DFT results

Formula & Symmetry & Case & Theory & Remark & Result & observed \\
\hline
Pb3CdSe2S2 & R3m & 2 + 2 superlattice & DFT-PBEsol & - & D$_{calc}$ 7.807 g/cm3; mean distance to the closest neighbouring atom 2.907 angstrom; unit-cell edge length a 4.161 angstrom; c 40.69 angstrom; average distance between Se and its 6 nearest neighbours 2.980 angstrom; average distance between S and its 6 nearest neighbours 2.906 angstrom & - \\
CoIr & R-3m & 1 + 1 superlattice & DFT-PBE & not the ground state & D$_{calc}$ 16.12 g/cm3; mean distance to the closest neighbouring atom 2.605 angstrom; unit-cell edge length a 2.666 angstrom; c 12.61 angstrom; average distance between Ir and its 12 nearest neighbours 2.635 angstrom; average distance between Co and its 12 nearest neighbours 2.635 angstrom & - \\
CuIr & P4/nmm & 2/2 SL & DFT-PBE & - & D$_{calc}$ 15.86 g/cm3; mean distance to the closest neighbouring atom 2.599 angstrom; unit-cell edge length a 2.734 angstrom; c 7.163 angstrom; average distance between Ir and its 12 nearest neighbours 2.689 angstrom; average distance between Cu and its 12 nearest neighbours 2.648 angstrom & - \\
A15 triniobium germanide & - & - & DFT-r2SCAN & - & D$_{calc}$ 8.569 g/cm3; mean distance to the closest neighbouring atom 2.648 angstrom; unit-cell edge length a 5.145 angstrom; average distance between Ge and its 12 nearest neighbours 2.876 angstrom & density 8.47 g/cm³ (β-W type, X-ray density), a = 5.15 Å (A15) \\
Th$_{2}$Sn$_{3}$Bi$_{3}$ & R$\bar{3}$m & 2/2 SL & DFT-r2SCAN & - & D$_{calc}$ 10.46 g/cm3; mean distance to the closest neighbouring atom 3.315 angstrom; unit-cell edge length a 6.816 angstrom; c 34.27 angstrom; average distance between Sn and its 12 nearest neighbours 3.389 angstrom; average distance between Bi and its 12 nearest neighbours 3.491 angstrom & - \\
Zr$_{4}$C$_{2}$SeS & P$\bar{6}$m2 & 1/1 SL & DFT-r2SCAN & - & D$_{calc}$ 6.482 g/cm3; mean distance to the closest neighbouring atom 2.437 angstrom; unit-cell edge length a 3.454 angstrom; c 12.39 angstrom; average distance between S and its 6 nearest neighbours 2.701 angstrom; average distance between Se and its 6 nearest neighbours 2.790 angstrom & - \\
W$_{2}$S$_{3}$Se & P3m1 & - & PBE+D3(BJ) & - & D$_{calc}$ 8.352 g/cm3; mean distance to the closest neighbouring atom 2.430 angstrom; unit-cell edge length a 3.184 angstrom; c 12.29 angstrom; average distance between W and its 6 nearest neighbours 2.440 angstrom & - \\
V3Mn3SnPb & P3m1 & 2 + 2 superlattice & DFT-PBEsol & - & D$_{calc}$ 9.247 g/cm3; mean distance to the closest neighbouring atom 2.523 angstrom; unit-cell edge length a 5.591 angstrom; c 8.538 angstrom; average distance between Sn and its 12 nearest neighbours 2.797 angstrom; average distance between Pb and its 12 nearest neighbours 2.814 angstrom & - \\
TiAu & P$\bar{6}$m2 & 3/3 SL & DFT-PBE & - & D$_{calc}$ 11.51 g/cm3; mean distance to the closest neighbouring atom 2.836 angstrom; unit-cell edge length a 2.964 angstrom; c 13.93 angstrom; average distance between Au and its 12 nearest neighbours 2.954 angstrom; average distance between Ti and its 12 nearest neighbours 2.895 angstrom & - \\
common salt & - & - & DFT-r2SCAN & - & D$_{calc}$ 2.227 g/cm3; mean distance to the closest neighbouring atom 2.793 angstrom; unit-cell edge length a 5.586 angstrom; average distance between Na and its 6 nearest neighbours 2.793 angstrom & density 2.17 g/cm³ (halite, from specific gravity), a = 5.64 Å (298 K) \\
Li2Ag4SnGe & P4/mmm & 1 + 1 superlattice & DFT-PBEsol & - & D$_{calc}$ 7.966 g/cm3; mean distance to the closest neighbouring atom 2.751 angstrom; unit-cell edge length a 4.484 angstrom; c 6.602 angstrom; average distance between Sn and its 8 nearest neighbours 2.855 angstrom; average distance between Ge and its 8 nearest neighbours 2.716 angstrom & - \\
MnFeCo$_{2}$Ni$_{2}$ & P4mm & 1/1 SL & DFT-PBEsol & doubtful & D$_{calc}$ 9.186 g/cm3; mean distance to the closest neighbouring atom 2.421 angstrom; unit-cell edge length a 2.438 angstrom; c 10.52 angstrom; average distance between Fe and its 12 nearest neighbours 2.469 angstrom; average distance between Mn and its 12 nearest neighbours 2.432 angstrom & - \\
Hf$_{2}$Ti$_{2}$CN & P2 & 2/2 SL & DFT-PBEsol & - & D$_{calc}$ 9.285 g/cm3; mean distance to the closest neighbouring atom 2.132 angstrom; unit-cell edge length a 5.489 angstrom; unit-cell parameter b 6.115 angstrom; c 5.502 angstrom; conventional unit-cell parameter β 112.0 degrees & - \\
bismuth oxysulphide & I4/mmm & - & DFT-PBE & - & D$_{calc}$ 8.798 g/cm3; mean distance to the closest neighbouring atom 2.511 angstrom; unit-cell edge length a 3.871 angstrom; c 12.14 angstrom; average distance between S and its 22 nearest neighbours 3.586 angstrom & - \\
InGaAl2As3Sb & P21 & 2 + 2 superlattice & DFT-PBEsol & - & D$_{calc}$ 4.755 g/cm3; mean distance to the closest neighbouring atom 2.506 angstrom; unit-cell edge length a 5.896 angstrom; unit-cell parameter b 5.886 angstrom; c 11.78 angstrom; conventional unit-cell parameter β 90.24 degrees & - \\
HfNbN2 & P-6m2 & - & DFT-PBE & - & D$_{calc}$ 11.09 g/cm3; mean distance to the closest neighbouring atom 2.232 angstrom; unit-cell edge length a 3.051 angstrom; c 5.560 angstrom; average distance between Hf and its 6 nearest neighbours 2.268 angstrom & - \\